Simulation summary

Ag4 K1 Rb3 Se4 in I4mm, No. 107 by DFT (PBEsol) => volume 27 Å³ per atom
tetragonal TaNi3, -2.4% biaxial strain in the (001) plane by BEEF-vdW => volume 12 Å³ per atom [experiment: unstrained TaNi3 (I4/mmm): volume = 12.26 Å³/atom (diffraction)]
S2 Sn1 in Pnnm, No. 58 by vdW-DF-C09 (remark: doubtful: it relaxed to a cell whose proportions differ from the given one's by over 8%) => volume 25 Å³ per atom
Sc4 Sn1 Te7 in P-3m1, No. 164 by vdW-DF2 => volume 34 Å³ per atom
As1 Ba1 Bi1 in P2_1/m, No. 11 by DFT (r2SCAN) => volume 34 Å³ per atom
Hf1 Pd2 Pt1 in I4/mmm, No. 139 by optB86b-vdW => volume 16 Å³ per atom
Ca1 Ir1 Pt1 Si2 in I-4m2, No. 119 by DFT (r2SCAN) => volume 17 Å³ per atom
Ni1 V1 in Cmmm, No. 65 by WC => volume 12 Å³ per atom
C3 Si5 in R3m, No. 160, -1% uniaxial strain along [0001] by HSE12s => volume 12 Å³ per atom
B2 MnPd in Pm-3m by hybrid DFT (HSE06) (remark: not the ground state) => volume 16 Å³ per atom [experiment: volume = 15.63 Å³/atom (diffraction)]
As1 H1 Sr1 in P2_1/m, No. 11, +0.8% biaxial strain in the (010) plane by hybrid DFT (HSE06) => volume 23 Å³ per atom
Y2CuLiC in P4/mmm by DFT (PBEsol) => volume 19 Å³ per atom
Na1 O3 Ru1 in R-3c, No. 167 by CHGNet 0.3.0 (machine-learned potential) => volume 11 Å³ per atom
Hg3 Mg1 Se4 Te2 Zn2 in Cm, No. 8 by DFT (r2SCAN) => volume 28 Å³ per atom
L12 TiCo3 in Pm-3m, -3.6% biaxial strain in the (111) plane by DFT (LDA) => volume 10 Å³ per atom [experiment: unstrained TiCo3 (Pm-3m): volume = 11.38 Å³/atom (diffraction)]
Al2 O5 Sr2 in C2/m, No. 12 by PET-OMat-S (machine-learned potential) => volume 13 Å³ per atom
Hf1 Nb3 Sn2 in Amm2, No. 38 by DFT (PBEsol) => volume 19 Å³ per atom
Sc4AlN5 in Immm by PET-OMAD-S (machine-learned potential) => volume 11 Å³ per atom
Cl4 K2 S1 in I4/mmm, No. 139 by LAK => volume 28 Å³ per atom
ZrSn2S2Se4 in P3m1 by rVV10 => volume 26 Å³ per atom
Rb2NaKH4 in Cmmm by hybrid DFT (HSE06) => volume 23 Å³ per atom
S2 Si1 in Pna2_1, No. 33 by DFT (r2SCAN) => volume 22 Å³ per atom [experiment: S2 Si1 (I-42d): volume = 21.34 Å³/atom (diffraction)]
Ag1 Al3 Ir2 Zr3 in P-62m, No. 189 by DFT (LDA) => volume 17 Å³ per atom
Nb1 Ni2 in Fd-3m, No. 227 by r2SCAN+rVV10 => volume 13 Å³ per atom